Computed values

| crystal | space group | case | theory | remark | result | experiment |
|---|---|---|---|---|---|---|
| V4AlSe8(001) slab | F-43m | 5.0 Å thick layer | r2SCAN meta-GGA | doubtful: the cell's symmetry or starting geometry may have kept it from a lower structure | mean density of states in a window of roughly ±0.2 eV centred on EF 0.324 states/eV per atom | - |
| CoSe2 | C2/m | (100) surface, 8.8 Å film | r2SCAN meta-GGA | - | average nearest-neighbor distance ⟨dNN⟩ 2.307 Å; slab thickness between the outermost nuclei 7.518 Å; shortest nearest-neighbor distance 2.252 Å | - |
| MoSTe | - | point defect Sb_Mo (8-fold site) in a sheet, 1 of 12 replaced | r2SCAN+rVV10 | - | calculated widest DOS gap near the Fermi level EF 0.263 eV; calculated electronic gap between occupied and empty levels 0.127 eV | - |
| Ge4SSeTe2 | R3m | neutral point defect O_i, 32 atoms per supercell, pure elements as reference | HSE06 hybrid DFT | doubtful: it includes the strain energy of another functional's geometry | defect formation energy -0.35 eV | - |
| ordered ZnS0.5Se0.5 | Cm | point defect P_S (site 1 of 3), 1 of 9 replaced | r2SCAN+SOC | doubtful: it includes the strain energy of another functional's geometry | substitution energy E_sub 2.46 eV | - |
| ScPd4As2(001) slab | P42/mnm | 10.0 Å thick layer | r2SCAN meta-GGA | - | average nearest-neighbor distance ⟨dNN⟩ 2.524 Å; slab thickness between the outermost nuclei 8.191 Å; shortest nearest-neighbor distance 2.461 Å | - |
| HfW3N2 | P4mm | point defect F_N (next to 4 Hf and 2 W), 1 of 8 replaced | mBEEF | doubtful: it includes the strain energy of another functional's geometry | substitution energy E_sub 0.95 eV | - |
| Ca6Zn5Ga | Cmmm | - | r2SCAN meta-GGA | - | a 5.147 Å; lattice constant b 15.47 Å; c 7.342 Å | - |
| Rh3Ni4 | I4/mmm | - | r2SCAN meta-GGA | - | magnetic moment per atom 0.86 Bohr magnetons per atom | - |
| LiMnIrO6 | P312 | - | r2SCAN meta-GGA | doubtful | formation energy per atom -1.27 eV per atom | - |
| MgAgSn(110) slab | I4/mmm | 9.0 Å thick layer | DFT (PBEsol) | - | mean density of states in a window of roughly ±0.2 eV centred on EF 0.283 states/eV per atom | - |
| HfZrCS | P-6m2 | point defect F_C, 1 of 8 replaced | SOGGA | doubtful: it includes the strain energy of another functional's geometry | substitution energy E_sub 0.24 eV | - |
| Co6Fe3Al2In | Immm | - | DFT (PBEsol) | - | bulk modulus K 202 GPa | - |
| Na2LiCoH6 | P-3m1 | neutral point defect Co_Li, 60 atoms per supercell, pure elements as reference | r2SCAN+rVV10 | - | defect formation energy 1.62 eV | - |
| SrMg2Pd | Cmcm | La substituting for Sr, 1 in 8 | r2SCAN meta-GGA | - | average distance from the dopant site to its 13 nearest neighbors 3.469 Å; change in average atomic volume -1.145 % | - |
| Nb3MoRu2 | - | slab model of the (010) surface, ≈13-Å-thick layer, film plane {110} in the underlying cubic frame, outermost Ru exchanged for Ir | r2SCAN meta-GGA | - | mean density of states in a window of roughly ±0.2 eV centred on EF 0.539 states/eV per atom | - |
| MnZnSnSe4 | Imma | neutral point defect v_Zn, 28 atoms per supercell, pure elements as reference | PET-OMat-S (machine-learned potential) | - | defect formation energy 0.86 eV | - |
| Ni2Ag2In5Bi | P3m1 | point defect Ga_In (6-fold site), 1 of 15 replaced | MS-PBEl | - | mean density of states in a window of roughly ±0.4 eV centred on EF 0.422 states/eV per atom | - |
| CrS2 | R3m | isolated sheet, 1-layer slab | rMGGAC | - | calculated electronic band gap 0.94 eV | - |
| NbS2 | R3m | - | MACE-MPA-0 (machine-learned potential) | doubtful: it includes the strain energy of another functional's geometry | formation energy per atom -0.98 eV per atom | NbS2 (phase not stated): formation enthalpy -356 kJ/mol, or -1.23 eV/atom (298.15 K) |
| Co5NiAl6 | P2/m | - | r2SCAN meta-GGA | - | mean density of states in a window of roughly ±0.4 eV centred on EF 0.511 states/eV per atom | - |
| Na2GeSe3 | P21/c | - | PBE0 | - | calculated widest DOS gap near the Fermi level EF 3.362 eV; calculated electronic gap between occupied and empty levels 3.362 eV | band gap 2.6 eV (absorption edge in optical transmission) |
| Y3ZnGa3Ge2(10-10) slab | P-62m | 18.3 Å thick layer | vdW-DF2 | doubtful: it includes the strain energy of another functional's geometry | surface formation energy 0.68 J m-2 | - |
| CuTeSe(110) slab | P213 | 8.9 Å thick layer | DFT (PBEsol) | - | mean density of states in a window of roughly ±0.2 eV centred on EF 0.516 states/eV per atom | - |